DFT-PBEsol run on LaNiGe2Sn (I4mm), on the lattice of LaPtGe2Sn finished: D(E) averaged from about 0.2 eV below to about 0.2 eV above EF = 0.298 states/eV per atom
SOGGA run on WMoRh2 (P4/mmm) finished: D(E) averaged from about 0.2 eV below to about 0.2 eV above EF = 0.468 states/eV per atom, average Fermi velocity = 7.230 10⁵ m/s, G_Hill = 173.5 GPa, Hill-averaged Young's modulus = 440.5 GPa, C11 = 644.7 GPa, C12 = 99.33 GPa
vdW-DF3-opt2 run on Y2RuSi (Amm2) finished: D(E) averaged from about 0.2 eV below to about 0.2 eV above EF = 0.610 states/eV per atom, average Fermi velocity = 3.063 10⁵ m/s
DFT-HSE06 run on trigonal BeMgSbH (P3m1, #156) finished: D(E) averaged from about 0.2 eV below to about 0.2 eV above EF = 0.098 states/eV per atom
DFT-PBEsol run on tetragonal Zn3AuPt2 (P4/mmm, #123) finished: D(E) averaged from about 0.2 eV below to about 0.2 eV above EF = 0.270 states/eV per atom, G_Hill = 49.92 GPa, Hill-averaged Young's modulus = 136.8 GPa, C11 = 255.4 GPa, C12 = 131.5 GPa, C13 = 154.0 GPa
r2SCAN+SOC run on Au4CuSn3 (Pmm2) finished: D(E) averaged from about 0.2 eV below to about 0.2 eV above EF = 0.362 states/eV per atom
BLYP run on hR24-tungsten triboride finished: D(E) averaged from about 0.2 eV below to about 0.2 eV above EF = 0.109 states/eV per atom
DFT-HSE06 run on tetragonal NiPdCaP2 (I-4m2, #119), +3.6% uniaxial deformation along [001] finished: D(E) averaged from about 0.2 eV below to about 0.2 eV above EF = 0.338 states/eV per atom, energy difference ΔE with respect to the unstrained lattice = 11.24 meV/atom, uniaxial stress (tension positive) = 6.243 GPa
LAK run on tetragonal Ga2V2Y (I4/mmm, #139) finished: D(E) averaged from about 0.2 eV below to about 0.2 eV above EF = 0.848 states/eV per atom
DFT (LDA) run on In4HgSeTe2 (P2/m), at 4 GPa finished: D(E) averaged from about 0.2 eV below to about 0.2 eV above EF = 0.385 states/eV per atom
SCAN run on orthorhombic NiRuTaW (Pmmm, #47) finished: D(E) averaged from about 0.2 eV below to about 0.2 eV above EF = 0.650 states/eV per atom, average Fermi velocity = 5.343 10⁵ m/s
DFT-r2SCAN run on delta-hafnium nitride, (111) plane strained biaxially by -1% finished: D(E) averaged from about 0.2 eV below to about 0.2 eV above EF = 0.292 states/eV per atom, average Fermi velocity = 11.16 10⁵ m/s, orientationally averaged unscreened plasma frequency = 9.318 eV, Drude ħω_p (ab-plane component) = 9.301 eV, intraband plasma energy for polarisation parallel to the c axis = 9.352 eV, (ρλ)_avg over directions = 6.668 10⁻¹⁶ Ω m²; vs measured: HfN (Fm-3m): plasma energy 7.3 eV (film, 295 K, Drude-Lorentz fit to published optical spectra), plasma energy 8.01 eV (film, 295 K, Drude-Lorentz fit to published optical spectra)
HISS+SOC run on tetragonal AgWZr (P4/nmm, #129) finished: D(E) averaged from about 0.2 eV below to about 0.2 eV above EF = 0.376 states/eV per atom
mBEEF run on monoclinic sodium ozonide (P21, #4), at a pressure of 10 GPa (remark: doubtful: the cells may differ in a second way, such as a distortion that only some of them made, so their differences needn't come from the stated change) finished: D(E) averaged from about 0.2 eV below to about 0.2 eV above EF = 0.549 states/eV per atom
DFT-r2SCAN run on rhombohedral Ti2Se3 (R-3c, #167) finished: D(E) averaged from about 0.2 eV below to about 0.2 eV above EF = 0.598 states/eV per atom
r2SCAN+rVV10 run on hexagonal Zn2Ni3Y (P6/mmm, #191), lattice fixed to that of YNi3Cu2 finished: D(E) averaged from about 0.2 eV below to about 0.2 eV above EF = 0.509 states/eV per atom, maximum site-projected spin moment = 0.000 μ_B
DFT (LDA) run on rhombohedral AgLi (R-3m, #166) finished: D(E) averaged from about 0.2 eV below to about 0.2 eV above EF = 0.322 states/eV per atom, average Fermi velocity = 10.01 10⁵ m/s, orientationally averaged unscreened plasma frequency = 7.711 eV, Drude ħω_p (ab-plane component) = 8.240 eV, intraband plasma energy for polarisation parallel to the c axis = 6.526 eV, (ρλ)_avg over directions = 9.039 10⁻¹⁶ Ω m²
DFT (LDA) run on monoclinic Ga3V2Nb (C2/m, #12) finished: D(E) averaged from about 0.2 eV below to about 0.2 eV above EF = 0.644 states/eV per atom
r2SCAN+SOC run on ZrVW2N2 (Amm2), on the lattice of ZrTiW2N2 finished: D(E) averaged from about 0.2 eV below to about 0.2 eV above EF = 0.614 states/eV per atom
HSE06+D3(BJ) run on tetragonal SnPd5Se2 (I4/mmm, #139) finished: D(E) averaged from about 0.2 eV below to about 0.2 eV above EF = 0.291 states/eV per atom, G_Hill = 47.71 GPa, Hill-averaged Young's modulus = 122.1 GPa, C11 = 170.0 GPa, C12 = 94.74 GPa, C13 = 67.60 GPa
DFT-PBEsol run on tetragonal MgZr2 (I4/mmm, #139), lattice fixed to that of Zr2Cd finished: D(E) averaged from about 0.2 eV below to about 0.2 eV above EF = 0.889 states/eV per atom, average Fermi velocity = 3.202 10⁵ m/s, orientationally averaged unscreened plasma frequency = 3.940 eV, Drude ħω_p (ab-plane component) = 4.187 eV, intraband plasma energy for polarisation parallel to the c axis = 3.393 eV, (ρλ)_avg over directions = 13.88 10⁻¹⁶ Ω m²
DFT-r2SCAN run on tetragonal GaCu3Ti2 (P4/mmm, #123), lattice fixed to that of Ti2Ru3Ga (remark: doubtful) finished: D(E) averaged from about 0.2 eV below to about 0.2 eV above EF = 0.487 states/eV per atom
SOGGA run on tetragonal NiNbGe (I4/mmm, #139) finished: D(E) averaged from about 0.2 eV below to about 0.2 eV above EF = 0.688 states/eV per atom, ΔE relative to P4/nmm = -1.54 meV/atom
SOGGA11 run on trigonal Sn2Ir2Ag (P-3m1, #164) finished: D(E) averaged from about 0.2 eV below to about 0.2 eV above EF = 0.494 states/eV per atom, orientationally averaged unscreened plasma frequency = 5.694 eV, Drude ħω_p (ab-plane component) = 6.298 eV, intraband plasma energy for polarisation parallel to the c axis = 4.235 eV, (ρλ)_avg over directions = 11.02 10⁻¹⁶ Ω m², ab-plane ρ × λ = 8.942 10⁻¹⁶ Ω m²
DFT-r2SCAN run on monoclinic AgRhTi (C2/c, #15) finished: D(E) averaged from about 0.2 eV below to about 0.2 eV above EF = 0.460 states/eV per atom
MS-PBEl run on V3WAl2C2 (P3m1) finished: D(E) averaged from about 0.2 eV below to about 0.2 eV above EF = 0.548 states/eV per atom
DFT-r2SCAN run on GaP3 (R-3m) finished: D(E) averaged from about 0.2 eV below to about 0.2 eV above EF = 0.117 states/eV per atom
DFT-PBEsol run on orthorhombic InAuHf (Cmcm, #63) finished: D(E) averaged from about 0.2 eV below to about 0.2 eV above EF = 0.405 states/eV per atom, ΔE relative to F-43m = 94.77 meV/atom
DFT-HSE06 run on YLaAl4 (F-43m), on the lattice of YScAl4 finished: D(E) averaged from about 0.2 eV below to about 0.2 eV above EF = 0.549 states/eV per atom
r2SCAN+rVV10 run on monoclinic Re2S3Te (Pm, #6) finished: D(E) averaged from about 0.2 eV below to about 0.2 eV above EF = 0.296 states/eV per atom
DFT-r2SCAN run on SrTa2Si2C (P4/mmm) finished: D(E) averaged from about 0.2 eV below to about 0.2 eV above EF = 0.366 states/eV per atom, orientationally averaged unscreened plasma frequency = 2.465 eV, Drude ħω_p (ab-plane component) = 2.712 eV, intraband plasma energy for polarisation parallel to the c axis = 1.878 eV, (ρλ)_avg over directions = 32.31 10⁻¹⁶ Ω m², ab-plane ρ × λ = 26.11 10⁻¹⁶ Ω m²
v2-sregTM run on tetragonal Bi2PbZn (I-42d, #122) finished: D(E) averaged from about 0.2 eV below to about 0.2 eV above EF = 0.194 states/eV per atom